First-principles data

Task: estimate the SOGGA result for NbCu2Al (P63/mmc).
Answer: volume 13.9 A^3/atom

Q: What does DFT (r2SCAN) give for CoGe4 (P3121)?
A: The volume is 16.2 A^3/atom.

Q: What does r2SCAN+D3(BJ) give for γ-InSe?
A: The volume is 29.6 A^3/atom.

Q: What does DFT (r2SCAN) give for cubic Cu4IrNb (F-43m)?
A: The volume is 12.6 A^3/atom.

Q: What does MACE-MPA-0+D3(BJ) (machine-learned potential) give for orthorhombic BiOSbSe2 (Cmc2_1)?
A: The volume is 23.5 A^3/atom.

Task: estimate the DFT (PBEsol) result for monoclinic BaCa3O6Sr2 (C2).
Answer: volume 18.7 A^3/atom

Task: estimate the PET-OMat-S (machine-learned potential) result for tetragonal Ba2IrO4 (I4/mmm).
Answer: volume 15.9 A^3/atom

Task: estimate the DFT (PBEsol) result for orthorhombic H2O4U (Cmce).
Answer: volume 10.3 A^3/atom
Experiment gives H2O4U (Pbca) a volume of 12.59 Å³/atom (diffraction).

Q: What does DFT (PBEsol) give for orthorhombic InSSbTe2 (Imm2)?
A: The volume is 27.5 A^3/atom.

Q: What does PET-OMat-S (machine-learned potential) give for hexagonal Ga2RuSc3Zn3 (P-62m)?
A: The volume is 17.7 A^3/atom.

Q: What does hybrid DFT (HSE06) give for ZnSnSb2 (I-42d) (-1% biaxial strain in the (110) plane)?
A: The volume is 31.3 A^3/atom.

Q: What does DFT (PBEsol) give for GaSe (Fm-3m)?
A: The volume is 20.0 A^3/atom.
As measured, GaSe (P63/mmc) has a volume of 24.13 Å³/atom (diffraction).

Task: estimate the DFT (r2SCAN) result for Hf2ZnAl (Amm2).
Answer: volume 18.5 A^3/atom

Q: What does DFT (r2SCAN) give for rhombohedral CdPb2SnTe4 (R3m) (at 2 GPa)?
A: The volume is 31.2 A^3/atom.

Task: estimate the SevenNet-l3i5 (machine-learned potential) result for hexagonal SeY (P6_3mc) (remark: doubtful: it relaxed to a cell whose proportions differ from the given one's by over 8%).
Answer: volume 31.4 A^3/atom
Experimentally, SeY (Fm-3m) has a volume of 23.19 Å³/atom (diffraction).

Q: What does rev-vdW-DF2 give for Sb2STe2 (Cm) (at 4.5 GPa)?
A: The volume is 26.3 A^3/atom.

Task: estimate the DFT (r2SCAN) result for tetragonal Al3Ti5 (I4/mcm).
Answer: volume 16.8 A^3/atom

Q: What does MACE-MPA-0 (machine-learned potential) give for orthorhombic NiP2Si (Ima2)?
A: The volume is 16.9 A^3/atom.

Task: estimate the HSE06+D3 result for triclinic C7H7ClO4 (P-1).
Answer: volume 10.3 A^3/atom
Experiment gives it a volume of 10.36 Å³/atom (120 K, diffraction).

Q: What does DFT (r2SCAN) give for hexagonal AgNiS2 (P6_3/mmc)?
A: The volume is 17.5 A^3/atom.

Task: estimate the PET-OMAD-S+D3(BJ) (machine-learned potential) result for tetragonal Ca5Se4Te (I4/m).
Answer: volume 25.2 A^3/atom

Task: estimate the DFT (r2SCAN) result for tetragonal Po2SSeZn4 (I-42m) (under uniaxial strain of +3% in the [110] direction).
Answer: volume 26.3 A^3/atom

Q: What does DFT (PBEsol) give for orthorhombic LaPPd2 (Cmmm)?
A: The volume is 19.0 A^3/atom.

Q: What does DFT (PBEsol) give for rhombohedral Au2Pb5 (R-3m) (at 0.5 GPa)?
A: The volume is 28.2 A^3/atom.

Q: What does MACE-MPA-0 (machine-learned potential) give for MgNi5 (P-62m)?
A: The volume is 11.9 A^3/atom.

Q: What does hybrid DFT (HSE06) give for Cs2HfClBr5 (I4mm)?
A: The volume is 37.6 A^3/atom.

Task: estimate the SCAN+rVV10 result for pyrite-type N2Si (-2.4% isotropic strain within the (001) plane).
Answer: volume 7.0 A^3/atom

Q: What does PET-MAD-S 1.6 (machine-learned potential) give for orthorhombic Au6Ge5In2Sn3Sr4 (Fmm2)?
A: The volume is 23.6 A^3/atom.

Task: estimate the DFT (PBEsol) result for hexagonal Ge2Ir3Pt (P-6m2).
Answer: volume 14.4 A^3/atom

Task: estimate the EAM (force field) result for tetragonal CoCu2 (I4/mmm).
Answer: volume 11.6 A^3/atom

Q: What does BEEF-vdW give for YNi2B2 (Fddd)?
A: The volume is 12.5 A^3/atom.

Task: estimate the rVV10 result for monoclinic C10H6O6 (C2/c).
Answer: volume 9.9 A^3/atom
In the lab, C10H6O6 (C2/c) shows a volume of 10.47 Å³/atom (296 K, diffraction).